α-gallium nitride (pressure: 4 GPa) was studied in PET-OMAD-S (machine-learned potential), where its volume equals 11 Å³ per atom. As measured, GaN (P63mc) at ambient pressure has a volume of 11.52 Å³/atom (diffraction).
Within LDA, rhombohedral ordered Ge$_{0.25}$Si$_{0.75}$ [R3m] (pressure: 2 GPa) is found to have a lowest optical phonon at the zone centre (negative if imaginary) of 91.41 cm⁻¹.
Within LDA, trigonal Bi$_{8}$Se$_{3}$P [P3m1] is found to have a formation energy of -0.1 eV per atom.
NaLaHf2O6 [Fm-3m] was studied in PBEsol (remark: doubtful: it includes the strain energy of another functional's geometry), where its energy relative to the Amm2 structure equals 81.56 meV/atom.